Ga4AlP4Sb (space group Imm2), -3% biaxial strain in the (001) plane / DFT-PBEsol (remark: without LO-TO splitting) / highest optical phonon frequency at Γ 456 cm-1
ZnS (space group P3m1) / DFT-PBEsol (remark: without LO-TO splitting) / highest optical phonon frequency at Γ 339 cm-1 [expt.: ZnS (F-43m): highest zone-centre phonon = 277 cm⁻¹ (Raman scattering at room temperature)]
Hf2TiZr6Ag3 (space group Cmmm), -1.5% biaxial strain in the (001) plane / SevenNet-l3i5 (machine-learned potential) (remark: without LO-TO splitting) / highest optical phonon frequency at Γ 207 cm-1
HfTiNbN$_{3}$ (space group I4mm, no. 107) / DFT-PBEsol (remark: without LO-TO splitting) / highest optical phonon frequency at Γ 637 cm-1
RhSn$_{2}$ (space group I4/mcm, no. 140), +2% biaxial strain parallel to (001) / DFT-PBEsol (remark: without LO-TO splitting) / highest optical phonon frequency at Γ 235 cm-1
Pd$_{3}$CuIn$_{2}$ (space group P4/mmm, no. 123) / HSE12s (remark: without LO-TO splitting) / highest optical phonon frequency at Γ 173 cm-1
PtPd$_{2}$In (space group P4/mmm, no. 123) / DFT-HSE06 (remark: without LO-TO splitting) / highest optical phonon frequency at Γ 193 cm-1
V$_{7}$Mo (space group I4/mmm, no. 139) / DFT-HSE06 (remark: without LO-TO splitting) / highest optical phonon frequency at Γ 289 cm-1
BaCa$_{2}$SeO$_{6}$ (space group R-3, no. 148), +2% biaxial strain parallel to (0001) / DFT-PBEsol (remark: without LO-TO splitting) / highest optical phonon frequency at Γ 648 cm-1
ZrRuCoAl (space group F-43m, no. 216) / HISS (remark: without LO-TO splitting) / highest optical phonon frequency at Γ 306 cm-1
YCr$_{2}$SiP (space group I4mm, no. 107) / MACE-MPA-0 (machine-learned potential) (remark: not the ground state; without LO-TO splitting) / highest optical phonon frequency at Γ 318 cm-1
Ti$_{6}$ZnGa (space group Pm-3, no. 200) / HSEsol (remark: without LO-TO splitting) / highest optical phonon frequency at Γ 366 cm-1
Hf4AuZnN2 (space group P-6m2) / PET-MAD-S 1.6 (machine-learned potential) (remark: without LO-TO splitting) / highest optical phonon frequency at Γ 514 cm-1
TiNbSiC (space group P-3m1, no. 164) / PET-OMat-S (machine-learned potential) (remark: without LO-TO splitting) / highest optical phonon frequency at Γ 623 cm-1
Ge$_{13}$C (space group I-4m2, no. 119), +1% biaxial strain parallel to (001) / DFT-PBEsol (remark: without LO-TO splitting) / highest optical phonon frequency at Γ 430 cm-1
Mg$_{2}$CdHgTe$_{4}$ (space group P3m1, no. 156) / DFT-PBEsol (remark: without LO-TO splitting) / highest optical phonon frequency at Γ 263 cm-1
In3Ga2AlAs6 (space group P3m1) / DFT-PBEsol (remark: without LO-TO splitting) / highest optical phonon frequency at Γ 353 cm-1
Ba$_{2}$AlBiO$_{6}$ (space group Fm-3m, no. 225) / MACE-MPA-0+D3(BJ) (machine-learned potential) (remark: without LO-TO splitting) / highest optical phonon frequency at Γ 620 cm-1
La2Pt4ZnAg3 (space group C222), +1% biaxial strain in the (100) plane / DFT-PBEsol (remark: without LO-TO splitting) / highest optical phonon frequency at Γ 183 cm-1
fluorine (space group Fmmm, no. 69) / HSE06+D3 (remark: without LO-TO splitting) / highest optical phonon frequency at Γ 1100 cm-1
In$_{3}$Al$_{2}$P$_{5}$ (space group I-4m2, no. 119), +2% biaxial strain parallel to (001), zero out-of-plane strain / DFT-r2SCAN (remark: without LO-TO splitting) / highest optical phonon frequency at Γ 411 cm-1
Zn$_{4}$HgO$_{5}$ (space group I4/m, no. 87) / DFT (LDA) (remark: without LO-TO splitting) / highest optical phonon frequency at Γ 577 cm-1
Hf$_{2}$CrMn$_{3}$ (space group R-3m, no. 166), ε_[1-100] = +1.5%, uniaxial / MACE-MPA-0 (machine-learned potential) (remark: without LO-TO splitting) / highest optical phonon frequency at Γ 338 cm-1
FeCu$_{2}$Ga$_{4}$ (space group I4/mmm, no. 139), -3% biaxial strain parallel to (100) / DFT-r2SCAN (remark: without LO-TO splitting) / highest optical phonon frequency at Γ 333 cm-1